According to r2SCAN+rVV10, trigonal BiMgZnAlTe2(01-13) (#156) has a surface energy of 0.52 J/m².

According to DFT (r2SCAN), Zr6RuSi2 (P-62m) has a magnetic moment of 0.00 μB per atom.

According to DFT (r2SCAN), gamma-Nb4N3 (#139) has a bulk modulus of 301 GPa.

According to r2SCAN+rVV10, tetragonal CdIn2GeN4 (#121) has a density of 6.88 g/cm³ and a cohesive energy of 3.88 eV/atom.

At the r2SCAN+rVV10 level, Li15Mg9Pd11AgSn12 (P3m1) shows a formation energy of -0.56 eV per atom.

At the DD-r2SCANH with spin-orbit coupling level, skutterudite Sn3Ir2S3 (#148) shows a calculated band gap of 1.32 eV.

At the r2SCAN+rVV10 level, trigonal InBi2 (#164) shows a density of 9.39 g/cm³, a cohesive energy of 2.54 eV/atom and a states at Fermi level of 0.494 per eV per atom.

According to DFT (r2SCAN), hexagonal LaNb3O6 (#182) has a volume of 13.6 Å³ per atom.

At the hybrid DFT (HSE06) level, tetragonal Cs2CaH4 (#139) shows a formation energy of -0.38 eV per atom.

At the DFT (r2SCAN) level, Sc2OS (R3m) shows a density of 4.01 g/cm³, an energy above competing phases of 140 meV/atom and a cohesive energy of 5.99 eV/atom.

According to DFT (r2SCAN), the (21-30) surface of ZrTi3 (P6/mmm) has a surface energy of 2.09 J/m².

According to DFT (r2SCAN), tetragonal Pt2Cu3 (#139) has a formation energy of -0.14 eV per atom.

At the DFT (r2SCAN) level, orthorhombic Ba5Pd6 (#65) shows a ratio of the second-greatest to the greatest of the three principal plasma energies of 0.58, a share of sunlight that a flat surface absorbs of 54 %, a transmittance of daylight through a film 10 nm thick of 38 %, a plasmonic quality −ε1/ε2 at 633 nm of 0.00, a reflectance at 633 nm of 42 % and a contrast of the reflectance between polarisations at 633 nm of 13 points.

According to r2SCAN, quasi-harmonic to first order, NaN3 (Pa-3) has a mean linear thermal expansion at 300 K by r2SCAN of 39.8 10⁻⁶/K, a mean Grüneisen parameter at 300 K by r2SCAN of 1.42 and a thermal pressure coefficient at 300 K by r2SCAN of 3.01 MPa/K.

At the DFT (r2SCAN) level, tetragonal HfTa2Nb5 (#123) (NM calculation) shows a formation energy of 0.04 eV per atom.

At the DFT (r2SCAN) level, tetragonal Ba4SrO4(100) (#87) shows a surface energy of 0.28 J/m².

According to r2SCAN, of the electrons alone, at long wavelengths, Hf3SiO8 (I-42m) has a birefringence of 0.061 and a refractive index of 2.086.

At the DFT (r2SCAN) level, the (10-2) surface of Mn2FeC (P21/c) shows a work function of 3.76 eV.

According to DFT (r2SCAN), β-YSF has a volume of 19.8 Å³ per atom. As measured, it has a volume of 19.88 Å³/atom (diffraction).

At the r2SCAN+rVV10 level, orthorhombic NbI3 (#59) shows a largest atomic moment of 0.58 μB, a magnetisation of 0.00 T and a lead of parallel spins over the best other order of -12 meV per magnetic atom.

At the PBEsol, with HSE06's band energies level, cubic BN (#216) (carriers: holes) shows a hole mobility from full matrix elements, along the best axis of 370 cm²/(V s), a weighted hole mobility, the mobility times the density-of-states mass to the power 3/2 of 890 cm²/(V s), a momentum relaxation time of holes of 160 fs, a size of the Seebeck coefficient with 10¹⁸ holes per cm³, by that model of 560 μV/K, an acoustic phonons' share of the holes' resistance, to the nearest 5% of 75 % and a holes' density-of-states mass on HSE06's bands of 1.79 mₑ.

At the r2SCAN+rVV10 level, rhombohedral Bi2SnTe4 (#166) shows a shear modulus of 23 GPa and a Young's modulus of 55 GPa.

At the r2SCANh level, rutile SnO2 shows a magnetic moment of 0.00 μB per atom.

At the DFT-PBEsol level, the (20-1) surface of Nb5TcNi2B6 (Cm) (no spin) shows a surface energy of 3.53 J/m².